hybrid DFT (HSE06) gives ordered Hf₀.₅Zr₀.₂₅Ti₀.₂₅O₂ (C222) (under biaxial strain of +1% in the (001) plane) a calculated bandgap energy of 4.66 eV.
WC gives Pt2TlS3 (P-3m1) a calculated E_g^dir of 0.975 eV.
PET-MAD-S 1.6 (machine-learned potential) gives In3ScAl2N6 (P31m) a formation energy from the elements of -0.86 eV per atom.
PBEsol+D3(BJ) predicts that ordered Ga₀.₂₅Al₀.₇₅Sb₀.₅As₀.₅ (Pm) (uniaxial strain ∥ [010]: +2%, transverse dimensions constant) has a calculated bandgap energy of 0.27 eV.
PET-MAD-S 1.6 (machine-learned potential) predicts that wurtzite indium monophosphide (P6₃mc) has a formation energy from the elements of -0.37 eV per atom. In the lab, InP (F-43m) shows a formation enthalpy of -0.46 eV/atom (298 K).
GW (G0W0@PBE) predicts that lithium gallium disulfide (P-3m1) ((0001)-plane biaxial strain: +3%, cell clamped out of plane) has a calculated bandgap energy of 2.54 eV. In the lab, LiGaS2 (Pna21) shows an optical gap of 4.02 eV (at 80 K, from a Tauc plot of absorption, on a single crystal).
r2SCAN+D3(BJ) gives HgBr (I4/mmm) (-0.8% uniaxial strain along [100]) a calculated E_g^dir of 2.869 eV.
DFT (r2SCAN) gives FeCo2Ni (P4/mmm) (on the lattice of FePt2Ni) a near-Fermi-level density of states (DOS, window half-width ≈ 0.2 eV) of 0.821 states/eV per atom, a spin polarisation near the Fermi level of -71.08 % and a maximum local spin moment of 3.229 μ_B.
LAK gives SrSbP (P4/nmm) (under biaxial strain of +0.8% in the (001) plane) a strain-induced change in total energy of 1.239 meV atom⁻¹ and an average in-plane stress (tensile positive) of 0.912 GPa.
DFT (PBE) gives yttrium orthoniobate (P-4m2) a formation energy from the elements of -2.92 eV per atom.
DFT (PBE) predicts that copper zinc tin sulphide (I-42m) (-1% axial strain in the [001] direction) has an average transverse strain of 0.379 %.
AM05 predicts that MoC₂ (P6₂22) has a near-Fermi-level density of states (DOS, window half-width ≈ 0.2 eV) of 0.352 states/eV per atom.
MACE-MPA-0 (machine-learned potential) gives LiVO₂ (I4₁/amd) (-1.2% axial strain in the [110] direction) (remark: doubtful) a strain-induced change in total energy of 0.249 meV atom⁻¹ and a longitudinal stress in uniaxial tension (+) or compression (−) of -0.656 GPa.
Stillinger-Weber (force field) gives CdHgZn2S4 (P3m1) (+2.4% biaxial strain in the (0001) plane) a strain-induced change in total energy of 11.38 meV atom⁻¹ and an average in-plane stress (tensile positive) of 3.336 GPa.
DFT (PBEsol) gives ordered Cd₀.₇₅Hg₀.₂₅S₀.₇₅Se₀.₂₅ (Pm) (+3% axial strain in the [001] direction) a strain-induced change in total energy of 3.273 meV atom⁻¹ and a longitudinal stress in uniaxial tension (+) or compression (−) of 1.471 GPa.
DFT (PBE) predicts that wurtzite CdTe (P63mc) (at 0.5 GPa) has a volume of 35.7 Å³ per atom. Measurements on CdTe (F-43m) at ambient pressure find a volume of 34.01 Å³/atom (diffraction).
PET-OMat-S (machine-learned potential) gives Ti₂VC₂N (I4mm) a volume of 9.6 Å³ per atom.
DFT (PBE) predicts that Li₂CoNiO₄ (Imma) (starting from Imma polymorph 1) has a near-Fermi-level density of states (DOS, window half-width ≈ 0.4 eV) of 0.266 states/eV per atom, a spin polarisation near the Fermi level of 75.25 % and a maximum local spin moment of 0.854 μ_B.
rev-vdW-DF2 gives Ge₂As₂Te₅ (P-3m1) (external pressure of 6 GPa) a cell parameter a of 4.036 Å, a c of 15.91 Å, a crystal density of 6.906 g/cm^3, an average nearest-neighbor distance of 2.846 Å, a shortest As nearest-neighbour distance of 2.810 Å and a longest center-to-vertex distance in the As coordination polyhedron of 2.943 Å. Experimentally, Ge2As2Te5 (trigonal, P-3m1) at ambient pressure has a = 4.084, c = 17.01 Å and a density of 6.3 g/cm³ (X-ray density).
DFT (PBEsol) gives WTi3Si4 (Pmm2) (+0.5% biaxial strain in the (010) plane) a near-Fermi-level density of states (DOS, window half-width ≈ 0.2 eV) of 0.501 states/eV per atom, a strain-induced change in total energy of 0.571 meV atom⁻¹ and an average in-plane stress (tensile positive) of 1.187 GPa.
DFT (PBEsol) predicts that Na₂MgSn (P6₃/mmc) (under biaxial strain of -1.5% in the (0001) plane) has a strain-induced change in total energy of 3.678 meV atom⁻¹ and an average in-plane stress (tensile positive) of -1.345 GPa.
DFT (PBEsol) predicts that AuCu3-type YIn₃ (remark: doubtful) has an average Fermi velocity of 7.439 10⁵ m/s.
DFT (PBE) gives Ta₅Al₂C₃ (R-3m) a crystal density of 11.94 g/cm^3, an average nearest-neighbor distance of 2.326 Å, a cell parameter a of 3.103 Å, a c of 49.80 Å and a mean first-shell distance at the Ta site of 2.199 Å.
rev-vdW-DF2 predicts that Ge2Ga2Se5 (P-3m1) has a cell parameter a of 3.839 Å, a c of 15.69 Å, a crystal density of 5.638 g/cm^3, an average nearest-neighbor distance of 2.655 Å, a shortest Ga nearest-neighbour distance of 2.528 Å and a longest center-to-vertex distance in the Ga coordination polyhedron of 2.852 Å.
PET-MAD-S 1.6 (machine-learned potential) gives SrSn2 (P6/mmm) (remark: without LO-TO splitting) a highest-frequency Γ mode without LO–TO splitting of 150 cm⁻¹.
PBE+D3(BJ) predicts that Mo3NbS4Se4 (P3m1) has a formation energy from the elements of -0.88 eV per atom.
PW91 gives SrAl₂TiO₆ (R32) (external pressure of 2.5 GPa) a reciprocal of the direction-averaged inverse hole effective mass of 1.363 m₀.
DFT (PBEsol) gives MnFeNi (P3m1) a near-Fermi-level density of states (DOS, window half-width ≈ 0.2 eV) of 1.292 states/eV per atom, an average Fermi velocity of 2.782 10⁵ m/s, a free-carrier plasma energy averaged over all directions of 5.878 eV, a ħω_p,ab of 6.723 eV, an intraband plasma frequency ω_p (E ∥ c) of 3.642 eV and a ⟨ρλ⟩ (orientational average) of 5.588 10⁻¹⁶ Ω m².
hybrid DFT (HSE06) predicts that a sheet of Mo2SeTe3 (+0.5% uniaxial strain in its plane, at right angles to a shortest lattice vector) (remark: doubtful) has an electron affinity (EA) of 3.42 eV.
DFT (PBE) gives HfWVC₃ (P-3m1) (external pressure of 15 GPa) a lowest Γ-point phonon frequency excluding acoustic modes (imaginary reported as negative) of 58.62 cm⁻¹.
PET-OMAD-S (machine-learned potential) predicts that Ge2SiN4 (I-42d) (-1.5% biaxial strain in the (100) plane) has a strain-induced change in total energy of 4.241 meV atom⁻¹ and an average in-plane stress (tensile positive) of -4.077 GPa.
DFT (PBE) gives ZnCd₂S₂Se (P3m1) a calculated E_g^dir of 1.015 eV.